Crystal & Space group & System & Functional & Bulk modulus B$_{0}$ [GPa] & measured \\
\hline
PSiTl & R3m & - & r²SCAN & 64 & - \\
ordered Ga$_{0.875}$Al$_{0.125}$P$_{0.25}$Sb$_{0.75}$ & R3m & - & PET-MAD-S 1.6 (machine-learned potential) & 55 & - \\
Mo$_{3}$Ru$_{3}$AgAl & Pmm2 & - & PBEsol & 240 & - \\
InAlTe2 & R-3m & - & r²SCAN & 38 & - \\
Ta3Zr2CN4 & P3m1 & - & PBEsol & 293 & - \\
MoSi$_{2}$Ta$_{3}$ & Fmm2 & - & PET-MAD-S 1.6 (machine-learned potential) & 187 & - \\
CoCuIrTi & F-43m & cell parameters taken from TiIrCoAl & PBEsol & 188 & - \\
AuPd$_{2}$Te$_{6}$ & P-31m & - & PBEsol & 72 & - \\
AlCoMnPt & F-43m & - & HSE06 & 152 & - \\
BiCa$_{2}$O$_{6}$Ta & C2/m & - & PBEsol & 142 & - \\
As$_{2}$CoMo & P6$_{3}$/mmc & - & r²SCAN & 185 & - \\
O$_{4}$VYb & I4$_{1}$/amd & - & r²SCAN & 156 & bulk modulus = 141 GPa (powder, high-pressure X-ray diffraction in methanol-ethanol) \\